First-principles data

When PtGaGe (F-43m) is calculated with PBEsol, the total magnetic moment per atom is 0.00 μ_B/atom.

We ran r2SCAN on CaCN2 (R-3m) and found that its mean atomic volume is 14.6 Å3/atom. In the lab, it shows a volume of 14.54 Å³/atom (diffraction).

We ran r2SCAN on SrB2S4 (R-3) and found that its frequency of the highest optical mode at q = 0 neglecting LO–TO splitting is 948 cm^-1, its dS/dΩ of the strongest Raman line within 120–400 cm⁻¹ is 133.5 10⁻⁹ per cm and steradian, its total Raman dS/dΩ (non-LO modes, 120–400 cm⁻¹) is 492.9 10⁻⁹ per cm and steradian and its area of the most intense Raman band in the 120–400 cm⁻¹ range as a percentage of the full-spectrum area is 9 %.

We ran r2SCAN+rVV10 on TaPtTe5 (Cmcm) and found that its max. eigenvalue of the ω_p tensor is 4.19 eV and its plasma frequency averaged over directions in the layer plane is 3.70 eV.

When MgAl2GeAs4 (I-4) is calculated with r2SCAN+rVV10, the calculated E_P at the smallest direct gap is 4.06 eV.

When Cu2WSe4 (I-42m) is calculated with rev-vdW-DF2, the enthalpy of formation is -0.28 eV atom⁻¹.

We ran HSE06 on RbPN2 (I-42d) and found that its calculated smallest direct gap is 4.62 eV.

We ran r2SCAN+D4 on NOClF4 (Cm) and found that its calculated E_g is 2.04 eV.

When Ru2AlGe (Fm-3m) is calculated with r2SCAN, the total magnetic moment per atom is 0.00 μ_B/atom.

We ran r2SCAN+rVV10 on Na2TiS3 (C2/m) and found that its mass per unit volume is 2.74 g/cm3, its formation energy ΔE_cp relative to the most competing phases is -45 meV atom⁻¹ and its cohesive energy of the solid is 4.25 eV atom⁻¹.

We ran r2SCAN on LaIn3 (Pm-3m) and found that its phonon-limited resistivity at 300 K along the most conductive direction (r2SCAN) is 17.37 μΩ-cm, its maximum-to-minimum directional resistivity ratio from the r²SCAN functional is 1, its phonon-limited resistivity at 77 K from the Ziman formula (r2SCAN) is 3.70 μΩ-cm, its temperature coefficient of the phonon-limited resistivity at 300 K in r2SCAN is 0.34 % per K, its Drude relaxation time at 300 K (r2SCAN) is 8.0 fs and its Drude plasma frequency calculated with r2SCAN is 5.95 eV.

We ran r2SCAN on Li6TlGe (P4/mmm) and found that its enthalpy of formation is -0.30 eV atom⁻¹.

When ordered PtIn1.5Ga0.5 (P4_2/mcm) is calculated with r2SCAN+rVV10, for the best-conducting or the mean polarisation (remark: above a zero of ε1 at 2.68 eV that is too damped to count), the energy of the lowest-lying plasmon mode for the most conducting or the mean polarization is 13.59 eV.

We ran HSE06 on tetragonal BiOBr and found that its calculated E_g is 3.14 eV. Experiment gives it a band gap of 2.64 eV (matlockite, indirect).

We ran r2SCAN on WN (Pm-3m) and found that its phonon-limited resistivity at 300 K along the most conductive direction (r2SCAN) is 19.20 μΩ-cm, its maximum-to-minimum directional resistivity ratio from the r²SCAN functional is 1, its phonon-limited resistivity at 77 K from the Ziman formula (r2SCAN) is 2.74 μΩ-cm, its temperature coefficient of the phonon-limited resistivity at 300 K in r2SCAN is 0.39 % per K, its Drude relaxation time at 300 K (r2SCAN) is 8.4 fs and its Drude plasma frequency calculated with r2SCAN is 5.52 eV.

We ran r2SCAN on LiMgGa (P3m1) and found that its fraction of incident solar radiation absorbed by a flat surface is 33 %, its localised surface plasmon Q factor (−ε_1/ε_2) for 300 nm light is 2.08, its R(300 nm) is 78 % and its luminous transmittance in daylight (10 nm film) is 17 %.

We ran HSE06 on LiGe2S (P-3m1) and found that its enthalpy of formation is -0.62 eV atom⁻¹.

When YScS2 (P63/mmc) is calculated with r2SCAN, the total magnetic moment per atom is 0.00 μ_B/atom.

When Cs2LiCl3 (Cmcm) is calculated with HSE06, the calculated smallest direct gap is 6.63 eV.

When half-Heusler MgAuSn is calculated with PBEsol, the bulk resistivity at room temperature is 7.3 μΩ-cm.

We ran PBEsol on SrCaZr2O6 (R3) (window: 120 400) and found that its dS/dΩ of the strongest Raman line within 120–400 cm⁻¹ is 64.0 10⁻⁹ per cm and steradian, its total Raman dS/dΩ (non-LO modes, 120–400 cm⁻¹) is 300.3 10⁻⁹ per cm and steradian, its area of the most intense Raman band in the 120–400 cm⁻¹ range as a percentage of the full-spectrum area is 12 % and its frequency of the highest optical mode at q = 0 neglecting LO–TO splitting is 774 cm^-1.

When Mg6PtAl2 (P-62m) is calculated with r2SCAN, from the optical spectrum, the Drude plasma frequency is 4.89 eV.

When cubic antiperovskite Na3HSe is calculated with HSE06, the calculated E_g is 3.84 eV.

When BiSb (Amm2) is calculated with vdW-DF-cx, the total magnetic moment per atom is 0.00 μ_B/atom.